Computed values

Within DFT-PBEsol, a sheet of HfTi2Se6 is found to have an electron work function of 5.29 eV.
Within PET-MAD-S 1.6+D3(BJ) (machine-learned potential), SnSiC2 [P3m1] (-3% uniaxial strain along [0001]) is found to have an E(ε) − E(0) of 15.47 meV per atom and a uniaxial stress σ (positive in tension) of -12.74 GPa.
Within PET-OMat-S (machine-learned potential), Lu2CuGa8 [P4/mmm] is found to have a K0 of 71 GPa.
In7Sb [P-6m2] was studied in TPSS (remark: doubtful), where its DOS near EF (about ±0.2 eV) equals 0.520 states/eV per atom.
Within PBE0@PBE, LiBeAs [P4/nmm] (under uniaxial strain of -1% in the [100] direction) is found to have a computed energy gap of 2.22 eV.
Al2GeSiO7 [Cm] was studied in DFT-PBE, where its average electron effective mass equals 0.45 m₀.
ThCo2Ge2 [P4/nmm] was studied in DFT-r2SCAN, where its magnetic moment equals 0.12 μ_B/atom.
Within DFT-HSE06, an ultrathin sheet of BiSbSe3 (biaxially strained in plane by +2%) (remark: doubtful) is found to have an IP of 6.08 eV.
Within DFT-PBE, HfZrGeSiO8 [I-4] ((001) in-plane biaxial strain of -1.6%) is found to have a mean atomic volume of 10.2 Å³/atom.
Within PBE+D3(BJ), P-AuBr ((001) in-plane biaxial strain of -1.2%) is found to have a lowest zone-center optical phonon frequency (negative if imaginary) of 21.34 1/cm, a relative permittivity εr (electronic contribution, averaged over directions) of 6.545 and a n_avg (long-wavelength limit, mean over directions) of 2.558.
Within DFT-PBEsol, Ru2AuGa [P4/mmm] is found to have a DOS near EF (about ±0.2 eV) of 1.206 states/eV per atom and an avg. Fermi velocity vF of 3.296 10⁵ m/s.
Within DFT-PBE, Li2AuGa [F-43m] is found to have a computed energy gap of 0.00 eV.
BiAlO3 [P6_3/mmc] was studied in revPBE, where its E_form equals -1.74 eV per atom.
rhombohedral perovskite HgTiO3 [R-3c] (under uniaxial strain of +2% in the [1-100] direction) was studied in DFT-PBE (remark: doubtful), where its hole effective mass mh* harmonically averaged over directions equals 4.086 m₀.
Na6MnCl8 [Fm-3m] (-1.5% uniaxial strain along [110]) was studied in MACE-MPA-0 (machine-learned potential), where its mean atomic volume equals 24.2 Å³/atom. In experiments on unstrained Na6MnCl8 (Fm-3m), the volume is 23.59 Å³/atom (diffraction).
Within DFT-r2SCAN, CdZn5S6 [P3m1] (at p = 1.5 GPa) is found to have a computed energy gap of 2.19 eV.
CsAu [Pm-3m] (-2.25% strain along the [111] axis, no transverse cell relaxation) was studied in DFT (LDA), where its average electron effective mass equals 0.18 m₀.
Hf3ZrO8 [Amm2] (-1.5% biaxial strain in the (010) plane) was studied in DFT-PBEsol, where its mean atomic volume equals 10.7 Å³/atom.
Within PBE0@PBE, CdP2 [I4_122] (under +4.5% shear between [110] and [001]) is found to have a computed energy gap of 1.95 eV. Measurements on unstrained CdP2 (P43212) find a band gap of 2.02 eV (single crystal, 293 K).
NiPt [P-6m2] (same cell size and shape as NiAg) was studied in DFT-r2SCAN, where its density of states at the Fermi energy equals 1.389 states/eV per atom, its spin polarisation of the electronic states near the Fermi level equals -74.63 % and its largest local magnetic moment (spin contribution) equals 0.899 Bohr magnetons. In the lab, unstrained Ni0.5Pt0.5 (alloy, Fm-3m) shows an ordered moment of 0.28 μB (for Ni, magnetic diffuse neutron scattering).
Pd2Au3Bi2Si3 [P2/m] was studied in PET-OMat-S (machine-learned potential) (remark: doubtful: it relaxed to a cell whose proportions differ from the given one's by over 8%), where its mean atomic volume equals 20.0 Å³/atom.
Within DFT-PBE, ScYN2 [C2/m] is found to have a ρ_calc of 5.111 g cm⁻³, a nearest-neighbor distance averaged over all atoms of 2.314 angstrom, a lattice constant a of 14.59 angstrom, a unit-cell edge length b of 3.329 angstrom, a cell length c of 6.673 angstrom and a cell angle beta (conventional cell) of 103.2 degrees.
SnSi2C3 [I-4m2] ((001) biaxial strain, ε∥ = +2.4%, ε⊥ = 0) was studied in DFT-PBEsol, where its computed energy gap equals 1.19 eV.
Within DFT-r2SCAN, layered perovskite Sr2Nb2O7 [Cmc2_1] ((100) in-plane biaxial strain of -0.5%) is found to have a computed energy gap of 3.15 eV. In the lab, unstrained Sr2Nb2O7 (layered perovskite, Cmc21) shows a band gap of 3.9 eV.
Cd7ZnS8 [P3m1] (same cell size and shape as Cd7ZnSe8) was studied in HSE06@PBE, where its computed direct gap Eg,dir equals 1.772 eV.
TiHfCO [R3m] was studied in SevenNet-l3i5 (machine-learned potential), where its E_form equals -1.76 eV per atom.
Within SCAN, In3ScO6 [R-3] (ordered, space group R-3, 50% unlike pairs) (remark: doubtful) is found to have a hole effective mass mh* harmonically averaged over directions of 1.971 m₀.
BiSb [P2/c] ((001) in-plane biaxial strain of +1%) was studied in DFT-PBEsol, where its longest Sb bond length in the first coordination shell equals 3.501 angstrom and its ε⊥ (normal to the (001) plane) equals -0.088 %.
Ca2Zr2Se3Te3 [Amm2] was studied in PET-OMat-S (machine-learned potential) (remark: without LO-TO splitting), where its ω_max(Γ) equals 264 1/cm.
Within LAK, Ir2NiSi6 [I4/mmm] is found to have a DOS near EF (about ±0.2 eV) of 0.254 states/eV per atom.
PbZrO3 [P4mm] was studied in DFT-r2SCAN, where its computed energy gap equals 2.58 eV.
MgHgAl4O8 [F-43m] was studied in MACE-MPA-0 (machine-learned potential) (remark: without LO-TO splitting), where its ω_max(Γ) equals 806 1/cm.